Computed values

PBE predicts that rhombohedral Ta5CN4 [#166] (3 GPa) has a mean atomic volume of 10.6 Å³ per atom.
SevenNet-0 (machine-learned potential) gives tetragonal BaLaMn2Sb4 [#107] a mean atomic volume of 28.8 Å³ per atom.
CHGNet 0.3.0 (machine-learned potential) predicts that tetragonal palladium monoselenide [#84] has a mean atomic volume of 20.6 Å³ per atom. When PdSe (P42/mbc) is measured, the volume is 19.50 Å³/atom (153 K, diffraction).
PBE predicts that rhombohedral SnGe7 [#160] (biaxially strained by -1.5% in the (0001) plane) has a mean atomic volume of 25.5 Å³ per atom.
PBEsol predicts that C16 Al2Cu has a mean atomic volume of 14.5 Å³ per atom. Experiment gives it a volume of 14.96 Å³/atom (diffraction).
GFN1-xTB (tight binding) gives orthorhombic GaAl3P2As2 [#25] a mean atomic volume of 21.8 Å³ per atom.
GFN1-xTB (tight binding) gives Ge3C [P-4m2] a mean atomic volume of 18.0 Å³ per atom.
PET-OMat-S (machine-learned potential) gives cubic Ce3Ga [#221] a mean atomic volume of 25.2 Å³ per atom.
r²SCAN gives L12 ScPd3 a mean atomic volume of 15.8 Å³ per atom. Experiment gives ScPd3 (Pm-3m) a volume of 15.63 Å³/atom (diffraction).
PBE gives Pb2Sn2SeTe3 [Pmmm] a mean atomic volume of 33.1 Å³ per atom.
r²SCAN predicts that monoclinic Hf2VPtSi4 [#6] (-1% [100] uniaxial strain) has a mean atomic volume of 15.9 Å³ per atom.
optB88-vdW predicts that orthorhombic FeRhPtAl [#47] (4.5 GPa) has a mean atomic volume of 13.9 Å³ per atom.
SCAN gives B2 FeCo [#221] a mean atomic volume of 11.2 Å³ per atom. Measurements on it find a volume of 11.66 Å³/atom (diffraction).
SevenNet-0+D3(BJ) (machine-learned potential) predicts that cubic MgZnAl4O8 [#216] has a mean atomic volume of 9.5 Å³ per atom.
PBE+D3(BJ) predicts that trigonal In4Te2SeS [#156] (-1% [11-20] uniaxial strain) has a mean atomic volume of 31.0 Å³ per atom.
PBE gives cubic WNi2Al [#225] (12 GPa) a mean atomic volume of 12.3 Å³ per atom.
r²SCAN predicts that monoclinic In2Al3B3N8 [#6] has a mean atomic volume of 9.7 Å³ per atom.
LDA gives trigonal Ge2Mo3C3Sn2 [#156] a mean atomic volume of 16.6 Å³ per atom.
MACE-MPA-0 (machine-learned potential) gives hexagonal Li3Cl2Br [#187] a mean atomic volume of 18.9 Å³ per atom.
PET-OMAD-S (machine-learned potential) predicts that orthorhombic W2MoO9 [#65] (2.5 GPa) has a mean atomic volume of 14.8 Å³ per atom.
r²SCAN predicts that monoclinic Pb2HfSnO6 [#12] has a mean atomic volume of 13.7 Å³ per atom.
SevenNet-0 (machine-learned potential) gives orthorhombic Pb2SnTiO6 [#25] a mean atomic volume of 13.8 Å³ per atom.
vdW-DF-cx predicts that B2 IrAl [#221] has a mean atomic volume of 13.6 Å³ per atom.
MACE-MPA-0 (machine-learned potential) gives rock-salt lead monotelluride [#225] a mean atomic volume of 35.4 Å³ per atom. Experiment gives it a volume of 33.60 Å³/atom (diffraction).